Calculated properties

| Formula | Symmetry | Case | Theory | Remark | Highest Γ-point phonon frequency [1/cm] | experiment |
|---|---|---|---|---|---|---|
| HfP2 | P6/mmm, No. 191 | - | GGA-PBE | without LO-TO splitting | 271 | - |
| Ti2RuAl | P4/mmm, No. 123 | - | PET-OMAD-S (machine-learned potential) | without LO-TO splitting | 328 | - |
| rock-salt MgSe | - | - | GGA-PBEsol | without LO-TO splitting | 190 | - |
| MgGeN2 | R3m, No. 160 | - | PET-OMAD-S (machine-learned potential) | without LO-TO splitting | 812 | - |
| AgScS2 | R-3m, No. 166 | - | MACE-MPA-0 (machine-learned potential) | without LO-TO splitting | 287 | - |
| LiI | Fm-3m | - | DFT-LDA | without LO-TO splitting | 171 | LiI (Fm-3m): highest zone-centre phonon = 144 cm⁻¹ (film, far-infrared transmission) |
| alpha-LiMgP | - | - | GGA-PBEsol | without LO-TO splitting | 348 | - |
| LiZnN | F-43m, No. 216 | (111) in-plane biaxial strain of +3% | GGA-PBEsol | without LO-TO splitting | 489 | - |
| Ga2AlN3 | I-4m2, No. 119 | - | GGA-PBEsol | without LO-TO splitting | 735 | - |
| Au2CuAl | I-4m2, No. 119 | - | GGA-PBEsol | without LO-TO splitting | 227 | - |
| CdIn2S4 | Fd-3m | - | GGA-PBEsol | without LO-TO splitting | 351 | highest zone-centre phonon = 366 cm⁻¹ (spinel, single crystal, Raman, A1g mode) |
| AgCuSn | F-43m | - | revPBE | without LO-TO splitting | 175 | - |